DFT results

compound & space group & case & functional & remark & result & lab value \\
\hline
ordered Ga$_{0.75}$Al$_{0.25}$N & R$\bar{3}$m & - & DFT-HSE06 & - & theoretical lowest direct bandgap 3.025 eV & Ga0.75Al0.25N (alloy, P63mc): band gap 3.95 eV (film, 106 nm, 300 K, spectroscopic ellipsometry) \\
δ-Ni$_5$Ga$_3$ & - & - & DFT-r2SCAN & - & atomic volume 11.5 Å3/atom & volume 11.92 Å³/atom (diffraction) \\
La2ScFeO6 & P-6m2 & - & SevenNet-0 (machine-learned potential) & not the ground state; without LO-TO splitting & top zone-centre optical mode 675 cm-1 & - \\
iron monoboride & Pnma & +2.4% uniaxial strain along [010] & DFT-PBEsol & - & theoretical VBM–CBM gap 0.00 eV & unstrained FeB (Pnma): band gap 0 eV (a metal, no gap) \\
lead zirconium oxide & P4mm & - & DFT (LDA) & - & atomic volume 13.9 Å3/atom & PbZrO3 (Pbam): volume 14.27 Å³/atom (100 K, diffraction) \\
tetragonal Ba2HfRuO6 & P4/mmm, #123 & +1.6% (001) biaxial strain, out-of-plane dimension fixed & HSE03 & not the ground state & theoretical VBM–CBM gap 0.00 eV & - \\
KCoO$_2$ & I$\bar{4}$ & +1.5% biaxial strain in the (001) plane & DFT-PBE & - & unit-cell edge length a 5.851 angstrom; cell parameter along the c axis 7.090 angstrom; calculated density 3.558 g/cm^3; average nearest-neighbor distance ⟨d$_{NN}$⟩ 2.087 angstrom; smallest first-neighbour distance of potassium 2.814 angstrom; out-of-plane strain ε$_⊥$ for the (001) orientation -2.568 % & unstrained KCoO2 (tetragonal, P4/nmm): density 3.65 g/cm³ (powder, directly measured, not X-ray density) \\
ScVSi$_2$ & Pmc2$_1$ & +1.5% uniaxial strain along [001] & DFT-PBEsol & - & maximum distance from V to its first-shell neighbors 2.745 angstrom; mean transverse normal strain -0.426 % & - \\
ordered W$_{0.5}$Mo$_{0.5}$S$_2$ & P$\bar{6}$m2 & - & PBE+D3(BJ) & - & atomic volume 17.3 Å3/atom & - \\
rock salt germanium monoselenide & - & - & PBEsol+SOC & doubtful: the gap is so narrow that the bands may be crossed or inverted & theoretical lowest direct bandgap 0.099 eV & GeSe (orthorhombic layered, Pnma): smallest direct gap 1.21 eV (300 K, photoreflectance) \\
WMoS3Se & Cm & - & GFN1-xTB (tight binding) & doubtful: it relaxed to a cell whose proportions differ from the given one's by over 8% & m$_e$* 0.75 m₀ & - \\
SiO2 & I4/mmm & -3% uniaxial strain along [100], other dimensions held & non-SCC DFTB (tight binding) & - & total energy per atom referenced to zero strain 3.710 meV/atom; applied uniaxial stress (σ > 0 for tension) -1.466 GPa & - \\